{"compound": "Si4AsN3O2", "space_group": "P1", "system": "ordered, space group P1, 46% unlike pairs", "method": "AFQMC", "cohesive energy [eV atom⁻¹]": 5.583}
{"compound": "Sc3InGa2N6", "space_group": "Amm2", "method": "DSH", "theoretical energy gap [eV]": 2.09}
{"compound": "VMnFeIn", "space_group": "F-43m", "method": "DFT-PBEsol", "remark": "doubtful", "average DOS within approximately ±0.2 eV of the Fermi level [states/eV per atom]": 0.723, "mean Fermi velocity ⟨v_F⟩ [10⁵ m/s]": 1.788, "spin polarization P close to the Fermi level [%]": -81.46, "G_VRH [GPa]": 83.65, "polycrystalline Young's modulus (Hill) [GPa]": 219.8, "second-order elastic constant C11 [GPa]": 286.9}
{"compound": "KPH", "space_group": "P1", "system": "+1.5% uniaxial strain along [100]", "method": "DFT-PBEsol", "remark": "doubtful", "hole effective mass (harmonic mean over directions) [m₀]": 2.343}
{"compound": "La4Ti3O12", "space_group": "R-3", "system": "(11-20)-plane biaxial strain: -1%", "method": "DFT-HSE06", "theoretical E_g^dir [eV]": 4.456, "observed": "La4Ti3O12 (R-3): optical gap 3.9 eV (at an unstated temperature, from a diffuse-reflectance Tauc plot, on a powder)"}
{"compound": "BaSrTi2Sn4O12", "space_group": "I4mm", "system": "(001)-plane biaxial strain: -2%", "method": "M06-2X", "theoretical energy gap [eV]": 5.25}
{"compound": "HgInAs", "space_group": "C2/m", "system": "+2.4% [001] uniaxial strain", "method": "DFT-HSE06", "theoretical energy gap [eV]": 0.00}
{"compound": "V3Co2", "space_group": "P4/mmm", "system": "on the lattice of V3Ru2", "method": "DFT-PBEsol", "nearest-neighbor distance averaged over all atoms [Å]": 2.563, "average Co-site bond length (8 nearest neighbors) [Å]": 2.563}
{"compound": "Ba4Co4SiGe3", "space_group": "I4mm", "method": "N12", "average DOS within approximately ±0.4 eV of the Fermi level [states/eV per atom]": 0.792}
{"compound": "In5Ga3Te8", "space_group": "P3m1", "method": "HSE06@PBE", "theoretical energy gap [eV]": 0.83}
{"compound": "BaCaV2O7", "space_group": "C2", "method": "DFT-r2SCAN", "ΔE_f [eV atom⁻¹]": -3.00}
{"compound": "InO", "space_group": "P41212", "method": "DFT-PBEsol", "hole effective mass (harmonic mean over directions) [m₀]": 5.928, "G_VRH [GPa]": 17.47, "polycrystalline Young's modulus (Hill) [GPa]": 47.74, "second-order elastic constant C11 [GPa]": 61.36, "second-order elastic constant C12 [GPa]": 50.61}
{"compound": "Cu2CdSiSe4", "space_group": "I-42m", "system": "at the lattice parameters of Cu2CdGeSe4", "method": "DFT-r2SCAN", "nearest-neighbor distance averaged over all atoms [Å]": 2.399, "average Si-site bond length (4 nearest neighbors) [Å]": 2.322}
{"compound": "HfTi3O8", "space_group": "Cm", "system": "(001)-plane biaxial strain: +2%, cell clamped out of plane", "method": "DFT-r2SCAN", "hole effective mass (harmonic mean over directions) [m₀]": 3.139, "strain energy E_s [meV per atom]": 11.60, "average in-plane stress (tensile positive) [GPa]": 7.764}
{"compound": "HfMnRhGe", "space_group": "F-43m", "method": "DFT-PBEsol", "cell volume per atom [Å³/atom]": 14.2}
{"compound": "Ba3Ge4", "space_group": "Cmmm", "system": "(001)-plane biaxial strain: -1%", "method": "DFT-r2SCAN", "longest Ba–neighbour distance in the first coordination sphere [Å]": 3.929}
{"compound": "Pb3HgZnS5", "space_group": "R3m", "method": "SevenNet-0 (machine-learned potential)", "cell volume per atom [Å³/atom]": 29.8}
{"compound": "Hf3Mn2Pd", "space_group": "P4/mmm", "system": "(110)-plane biaxial strain: +1%", "method": "SevenNet-0 (machine-learned potential)", "cell volume per atom [Å³/atom]": 16.7}
{"compound": "VMo8", "space_group": "I4/mmm", "system": "(001)-plane biaxial strain: +2.4%", "method": "DFT-r2SCAN", "average DOS within approximately ±0.2 eV of the Fermi level [states/eV per atom]": 0.538, "average in-plane stress (tensile positive) [GPa]": 11.58}
{"compound": "ZrSiS4", "space_group": "I41/a", "method": "DFT-PBEsol", "ΔE_f [eV atom⁻¹]": -1.00}
{"compound": "YAlCl6", "space_group": "C2", "system": "-1% biaxial strain in the (001) plane", "method": "B3LYP", "theoretical E_g^dir [eV]": 6.333}
{"compound": "WC-type VC", "method": "DFT-PBEsol", "cell volume per atom [Å³/atom]": 9.0, "observed": "VC (Fm-3m): volume 9.14 Å³/atom (diffraction)"}
{"compound": "C3H3BrO2", "space_group": "Cmc21", "system": "at 4 GPa", "method": "DD-r²SCANH", "theoretical energy gap [eV]": 5.09}
{"compound": "CS2", "space_group": "Cmce", "system": "1.5 GPa", "method": "r²SCAN+D3(BJ)", "theoretical energy gap [eV]": 2.82}
{"compound": "MnCo4Ga3", "space_group": "Pmmm", "method": "PET-OMat-S (machine-learned potential)", "K_0 [GPa]": 169}
{"compound": "HgInBr4", "space_group": "P-1", "method": "MACE-MPA-0+D3(BJ) (machine-learned potential)", "lowest ω_opt(Γ) (< 0 if imaginary) [cm^-1]": 20.73}
{"compound": "Zn2InSb2", "space_group": "I4/mmm", "system": "(110)-plane biaxial strain: -1.2%", "method": "vdW-DF-cx", "theoretical energy gap [eV]": 0.00}
{"compound": "Mn3Ge", "space_group": "Pm-3n", "method": "DFT-PBEsol", "K_0 [GPa]": 245, "observed": "Mn3Ge (hexagonal, P63/mmc): bulk modulus 66 GPa (resonant ultrasound spectroscopy)"}
{"compound": "C14H12CoN2O10", "space_group": "P-1", "system": "at 2 GPa", "method": "LC-ωPBE", "theoretical energy gap [eV]": 7.84}
{"compound": "CsSrBi", "space_group": "P4/nmm", "system": "1 GPa", "method": "DFT-HSE06", "theoretical E_g^dir [eV]": 1.526, "median photon energy of the optical transitions [eV]": 3.836}
{"compound": "TiSnPtTe6", "space_group": "Cm", "method": "r²SCAN+rVV10", "cell volume per atom [Å³/atom]": 29.3}
{"compound": "WMoP2As2", "space_group": "Cm", "system": "(010)-plane biaxial strain: +2.25%, cell clamped out of plane", "method": "PET-OMat-S (machine-learned potential)", "strain energy E_s [meV per atom]": 17.33, "average in-plane stress (tensile positive) [GPa]": 7.310}